| crystal | space group | system | experiment | theory | remark | result |
|---|---|---|---|---|---|---|
| LiAgIn₂Te₄ | I4̄, #82 | - | - | PBEsol | without LO-TO splitting | top zone-centre optical mode 325 cm^-1 |
| BaPb₂N₂ | P3̄m1, #164 | with the lattice vectors of BaCd₂N₂ | - | BEEF-vdW | - | frequency of the lowest Γ-point optical mode (negative values denote imaginary frequencies) 87.08 cm^-1 |
| epsilon-InSe | - | uniaxial strain ∥ [112̄0]: +0.5% | unstrained InSe (P-6m2): band gap 1.31 eV (4 K, near-band-edge photoluminescence peak) | RS-DDH | - | calculated band-gap energy 1.2 eV |
| Ba2BiTaO6 | C2/m | +2% uniaxial strain along [001], other dimensions held | - | PBEsol | - | strain energy 4.462 meV/atom; uniaxial stress (+ tensile, − compressive) 4.518 GPa |
| beta-cristobalite SiO₂ | I4̄2d, #122 | - | SiO2 (low quartz (α-quartz), P3121): formation enthalpy -910.9 kJ/mol (298 K) | rSCAN | doubtful: it includes the strain energy of another functional's geometry | ΔEf -3.1 eV/atom |
| CsAgTe | P6̄m2, #187 | - | - | PBEsol | - | elastic Debye temperature θD 162.0 K |
| FeCo3Pt2 | P2/m | - | - | WC | - | D(E) averaged from about 0.2 eV below to about 0.2 eV above EF 1.115 states/eV per atom; spin polarisation near the Fermi level -54.91 %; largest on-site spin moment 2.743 μ_B |
| Ba4CuPdO6 | C2/m | - | - | PBEsol | - | elastic Debye temperature θD 331.8 K |
| SnCSi₆ | Pmm2, #25 | - | - | PBEsol | - | D(E) averaged from about 0.4 eV below to about 0.4 eV above EF 0.155 states/eV per atom; max. Γ phonon freq. (computed cell) 647.1 cm^-1; ΔH_mix relative to SnSi₃ (Pmmn) and CSi₃ (Pmmn) 120.6 meV/atom |
| HfAg5 | P4/mmm | +2% biaxial strain in the (001) plane | - | r2SCAN | without LO-TO splitting | top zone-centre optical mode 163 cm^-1 |
| NbCu | P4/mmm, #123 | - | - | HSE06 | doubtful: it includes the strain energy of another functional's geometry | ΔEf 0.2 eV/atom |
| ordered Ti₀.₅Hf₀.₅S₀.₅Se₁.₅ | P3m1, #156 | pressurized to 1.5 GPa | - | TM | - | D(E) averaged from about 0.2 eV below to about 0.2 eV above EF 0.142 states/eV per atom |